Simulation summary

Na<sub>3</sub>PaSn<sub>2</sub>Te<sub>6</sub> in C2/m was studied in r2SCAN+rVV10, where its nearest-neighbour Pa–Te distance equals 3.01 angstrom, its nearest-neighbour Sn–Te distance equals 3.14 angstrom and its nearest-neighbour Na–Te distance equals 3.20 angstrom.

RbCu<sub>2</sub>TcBr<sub>8</sub> in C2/m was studied in r2SCAN+rVV10, where its ΔE<sub>f</sub> equals -0.70 eV atom⁻¹.

RbGdZnTe<sub>3</sub> in Cmcm was studied in hybrid DFT (HSE06), where its theoretical minimum direct energy gap equals 2.14 eV and its theoretical energy gap including spin-orbit interaction equals 1.86 eV.

CrNi<sub>12</sub>Ga<sub>3</sub> in P4/mmm was studied in DFT (r2SCAN), where its plasma frequency ω<sub>p</sub> equals 2.51 eV, its rms Fermi velocity ⟨v_F²⟩^(1/2) equals 2.01 ×10⁵ m/s, its ρ·λ equals 20.1 ×10⁻¹⁶ Ω m², its min. plasma freq. equals 1.98 eV, its Drude plasma energy (maximum over directions) equals 2.74 eV and its figure of merit ρλ along the optimal transport axis equals 16.5 ×10⁻¹⁶ Ω m².

Y<sub>3</sub>PtCu<sub>3</sub> in Imm2 was studied in DFT (r2SCAN), where its ρλ product along the least favorable axis equals 18.2 ×10⁻¹⁶ Ω m².

Ba<sub>4</sub>CaH<sub>10</sub> in R-3m was studied in DFT (r2SCAN), where its E<sub>hull</sub> equals 66 meV atom⁻¹, its atomization energy per atom equals 2.82 eV atom⁻¹ and its volumetric mass density equals 3.40 g/cc.

Within DFT (r2SCAN), La<sub>2</sub>Au<sub>2</sub>Zn in C2/m is found to have a nearest-neighbour Au–Zn distance of 2.60 angstrom, a nearest-neighbour La–Au distance of 3.14 angstrom and a nearest-neighbour La–Zn distance of 3.17 angstrom.

Y<sub>3</sub>Pt<sub>7</sub>Au<sub>2</sub> in R-3m was studied in DFT (r2SCAN), where its interband contribution to ε<sub>2</sub> at 0.5 eV equals 80, its interband contribution to ε<sub>2</sub> at 0.75 eV equals 58, its interband contribution to ε<sub>2</sub> at 1 eV equals 44, its interband contribution to ε<sub>2</sub> at 1.25 eV equals 43, its interband contribution to ε<sub>2</sub> at 1.5 eV equals 33 and its interband contribution to ε<sub>2</sub> at 2 eV equals 22.

Within DFT (r2SCAN), Li<sub>2</sub>MgPuS<sub>4</sub> in P2/m is found to have a volume of 19.2 Å³ per atom.

Within r2SCAN+rVV10, Ca3YbSb3 in Cc is found to have a number of 5d electrons per ytterbium atom in filled states of 2.0, a number of 4f electrons per ytterbium atom in filled states of 13.6, a mean energy of the filled ytterbium 4f states measured from the Fermi level of -0.89 eV, a number of 5s electrons per antimony atom in filled states of 1.6, a mean energy of the filled antimony 5s states measured from the Fermi level of -8.42 eV and a number of 5p electrons per antimony atom in filled states of 4.5.

Within DFT (r2SCAN), Ni<sub>4</sub>SnAs<sub>3</sub> in Imm2 is found to have a mean atoms-in-molecules (AIM) basin volume for Ni of 11.6 Å3, a mean atoms-in-molecules (AIM) basin volume for Sn of 18.3 Å3 and a mean atoms-in-molecules (AIM) basin volume for As of 17.7 Å3.

Within DFT (r2SCAN), Pd<sub>2</sub>MnSn in P4/mmm is found to have a net magnetic moment μ of 0.00 μB/atom. In the lab, Pd2MnSn (Fm-3m) shows a saturation moment per atom of 1.058 μB (saturation magnetisation).